Calculated properties

Compound  Space group  Theory  Remark  V/N [A^3/atom]  measured
L12 NbRh3  -  revPBE  -  14.9  volume 14.43 Å³/atom (diffraction)
gallium trichloride  C2/m, No. 12  SCAN  -  30.0  volume 29.31 Å³/atom (diffraction)
Re4Si7  Cm, No. 8  optB88-vdW  -  14.1  -
β-uranium(VI) oxide  -  vdW-DF-cx  -  15.1  UO3 (Pm-3m): volume 18.06 Å³/atom (diffraction)
L12 CrPt3  -  AM05  -  14.3  volume 14.52 Å³/atom (diffraction)
Pd2TiIn  Fm-3m, No. 225  HSE06+D3  -  15.6  -
MnNi  P4/mmm  PBE  -  11.7  volume 11.89 Å³/atom (diffraction)
Mn5Si3-type Zr5Si3  P63/mcm  HSE06  -  19.1  volume 18.71 Å³/atom (diffraction)
orthorhombic germanium monosulfide  -  r²SCAN+D4  -  21.3  volume 20.48 Å³/atom (diffraction)
AlB2-type zirconium diboride  -  rev-vdW-DF2  -  10.2  volume 10.18 Å³/atom (diffraction)
Ba3Sr2Ti5O15  C2/m  PBE  -  12.7  -
Ba3Ta2Se9  P21/c, No. 14  r²SCAN+D4  -  28.8  volume 28.37 Å³/atom (273 K, diffraction)
Tl2Hg3S4  C2/c, No. 15  r²SCAN+rVV10  -  25.4  volume 25.07 Å³/atom (293 K, diffraction)
SrBi2Nb2O9  Cmc21  PBE0  -  13.9  volume 13.53 Å³/atom (diffraction)
potassium cyanide  Pmmn, No. 59  r²SCAN-L  -  21.9  -
zircon dysprosium vanadate  -  PBE+U  -  13.6  volume 13.42 Å³/atom (diffraction)
AlB2-type yttrium diboride  -  r²SCAN0  -  12.1  volume 12.12 Å³/atom (diffraction)
KEuGeS4  P21, No. 4  rev-vdW-DF2  -  25.5  volume 25.33 Å³/atom (167 K, diffraction)
K3Ta2AsS11  Cc, No. 9  BEEF-vdW  -  26.9  volume 24.22 Å³/atom (100 K, diffraction)
Ag2MoI4O14  C2/c, No. 15  r²SCAN  -  14.7  volume 14.80 Å³/atom (293 K, diffraction)
Ba2YInSe5  Cmc21, No. 36  vdW-DF3-opt2  -  29.4  volume 29.37 Å³/atom (153 K, diffraction)
sodium indate  R-3m, No. 166  rev-vdW-DF2  -  12.6  -
uraninite (urania)  -  MACE-MPA-0 (a learned potential that was trained on PBE), at its own relaxed structure and not DFT's  -  13.2  volume 13.63 Å³/atom (diffraction)
CsCdInTe3  C2/c, No. 15  LDA  it relaxed far from the starting structure  37.8  volume 39.58 Å³/atom (293 K, diffraction)